First-principles data

formula  symmetry  case  theory  mean atomic volume [Å^3/atom]  measured
SrCaTi2O6  P4/mmm, #123  under 7.5 GPa  DFT-PBE  11.5  -
β-NiAl  -  -  PBE+D2  11.7  volume = 11.96 Å³/atom (diffraction)
Ru  -  (10-10)-plane biaxial strain: +1.5%  EAM (force field)  14.1  unstrained Ru (P63/mmc): volume = 13.55 Å³/atom (diffraction)
LaYSc2O6  P-6m2, #187  -  DFT-PBE  14.5  -
1T-SnSe2  -  uniaxial [1-100] strain of +1%  PBE+D3(BJ)  25.6  unstrained SnSe2 (P-3m1): volume = 25.74 Å³/atom (diffraction)
WP  P-6m2, #187  -  DFT-r2SCAN  14.5  WP (Pnma): volume = 14.39 Å³/atom (diffraction)
CuPt-type In0.5Ga0.5As  -  (0001)-plane biaxial strain: +4.5%  DFT-PBE  28.9  -
KRbCd2O3  R-3m  at 3 GPa  DFT (LDA)  21.0  -
zinc-blende SiC  -  -  DFT-PBE  10.6  volume = 10.35 Å³/atom (diffraction)
fluorite-type CoSi2  Fm-3m  -1.2% biaxial strain in the (001) plane  DFT-PBE  12.7  unstrained CoSi2 (Fm-3m): volume = 12.87 Å³/atom (diffraction)
trigonal Te  P3121  -1.5% biaxial strain in the (10-10) plane  r2SCAN+D4  34.3  unstrained Te (P3121): volume = 33.94 Å³/atom (diffraction)
D03 Fe3Ga  -  -  DFT-PBEsol  11.4  Fe3Ga (Pm-3m): volume = 12.45 Å³/atom (diffraction)
InB5As2Sb4  P3m1  -  DFT-PBEsol  18.6  -
Mg2SbS2  P63/mmc, #194  -  r2SCAN+D4  24.4  -
Cs2CdF2Cl2  P4/mmm, #123  -  rev-vdW-DF2  28.1  -
BaMgGa4  Pmmm, #47  -  DFT-PBE  25.2  -